{"compound": "Li2TeO3", "space_group": "Cc", "system": "+1% biaxial strain in the (100) plane, other dimensions held", "method": "PBE0@PBE", "calculated smallest valence-to-conduction band gap at the same k-point [eV]": 4.953}
{"compound": "CsRbSiBrI5", "space_group": "Imm2", "system": "+0.8% biaxial strain in the (001) plane", "method": "HSE06@PBE", "calculated smallest valence-to-conduction band gap at the same k-point [eV]": 1.116}
{"compound": "Ge₂SSe", "system": "two-dimensional crystal, +1% equibiaxial in-plane strain", "method": "HSE06", "calculated smallest valence-to-conduction band gap at the same k-point [eV]": 1.603}
{"compound": "Cu2NbSbO6", "space_group": "R-3", "method": "PBE", "calculated smallest valence-to-conduction band gap at the same k-point [eV]": 0.489}
{"compound": "monoclinic HfSi₂GeO₈", "space_group": "No. 8", "method": "LDA", "calculated smallest valence-to-conduction band gap at the same k-point [eV]": 3.610}
{"compound": "orthorhombic NaRb₃H₄", "space_group": "No. 47", "method": "LDA", "calculated smallest valence-to-conduction band gap at the same k-point [eV]": 1.906}
{"compound": "trigonal MgZnO₂", "space_group": "No. 156", "system": "biaxially strained by +2.4% in the (0001) plane", "method": "HSE06@PBE", "calculated smallest valence-to-conduction band gap at the same k-point [eV]": 3.422, "experimental value": "MgZnO2 (alloy, P63mc): band gap = 4.5 eV (film)"}
{"compound": "smithsonite (ZnCO3)", "space_group": "R-3c", "system": "-1% biaxial strain in the (10-10) plane", "method": "LDA", "calculated smallest valence-to-conduction band gap at the same k-point [eV]": 4.420}
{"compound": "monoclinic MgCd₂ZnTe₄", "space_group": "No. 6", "system": "under 1.5 GPa pressure", "method": "AM05", "calculated smallest valence-to-conduction band gap at the same k-point [eV]": 1.063}
{"compound": "tetragonal NaZnAs", "space_group": "No. 129", "method": "HSEsol", "calculated smallest valence-to-conduction band gap at the same k-point [eV]": 1.199}
{"compound": "monoclinic GeSb₂S₂Te₂", "space_group": "No. 8", "method": "HSE06", "calculated smallest valence-to-conduction band gap at the same k-point [eV]": 0.265}
{"compound": "Sn3GeO4", "space_group": "Cm", "method": "PBE", "calculated smallest valence-to-conduction band gap at the same k-point [eV]": 1.651}
{"compound": "trigonal lanthanum scandium oxide", "space_group": "No. 156", "system": "at the lattice parameters of LaYO₃", "method": "B3LYP", "calculated smallest valence-to-conduction band gap at the same k-point [eV]": 5.453, "experimental value": "unstrained LaScO3 (Pnma): band gap = 6.0 eV (onset of optical conductivity)"}
{"compound": "monoclinic GaAl₂B₂N₅", "space_group": "No. 8", "system": "under uniaxial strain of -2% in the [001] direction", "method": "LDA", "calculated smallest valence-to-conduction band gap at the same k-point [eV]": 2.973}
{"compound": "orthorhombic AlB₃P₄", "space_group": "No. 44", "method": "PBE+D3(BJ)", "remark": "doubtful: the gap is so narrow that the bands may be crossed or inverted", "calculated smallest valence-to-conduction band gap at the same k-point [eV]": 0.669}
{"compound": "monoclinic HfPtS₄", "space_group": "No. 10", "system": "biaxially strained by -1.2% in the (100) plane", "method": "HSE06", "calculated smallest valence-to-conduction band gap at the same k-point [eV]": 1.848}
{"compound": "orthorhombic HfZr₂O₆", "space_group": "No. 71", "system": "under 16 GPa pressure", "method": "HSE06@PBE", "calculated smallest valence-to-conduction band gap at the same k-point [eV]": 5.769}
{"compound": "α-quartz silicon(IV) oxide", "method": "HSE06", "calculated smallest valence-to-conduction band gap at the same k-point [eV]": 7.801, "experimental value": "SiO2 (P42/mnm): optical gap = 8.75 eV (single crystal, 290 K, optical absorption threshold)"}
{"compound": "tetragonal SiGe", "space_group": "No. 119", "system": "biaxially strained by -2.4% in the (001) plane", "method": "GW (G₀W₀@PBE)", "calculated smallest valence-to-conduction band gap at the same k-point [eV]": 1.157}
{"compound": "tetragonal tellurium(II) bromide", "space_group": "No. 136", "method": "LDA (VWN)", "calculated smallest valence-to-conduction band gap at the same k-point [eV]": 0.607}
{"compound": "tetragonal Ba₂ZrSnO₆", "space_group": "No. 123", "system": "under 5 GPa pressure", "method": "PBE", "calculated smallest valence-to-conduction band gap at the same k-point [eV]": 2.768, "experimental value": "BaZr0.5Sn0.5O3 (alloy, Pm-3m) at ambient pressure: band gap = 4.2 eV (UV-vis diffuse reflectance at room temperature)"}
{"compound": "rhombohedral NaAgTaNbO₆", "space_group": "No. 146", "method": "PBE", "calculated smallest valence-to-conduction band gap at the same k-point [eV]": 2.824}
{"compound": "cubic TiPtSi", "space_group": "No. 216", "method": "GW (G₀W₀@PBEsol)", "calculated smallest valence-to-conduction band gap at the same k-point [eV]": 2.278}
{"compound": "rhombohedral NaLiNb₂O₆", "space_group": "No. 146", "system": "biaxially strained by +0.75% in the (112̄0) plane", "method": "HSE06@PBE", "calculated smallest valence-to-conduction band gap at the same k-point [eV]": 5.048}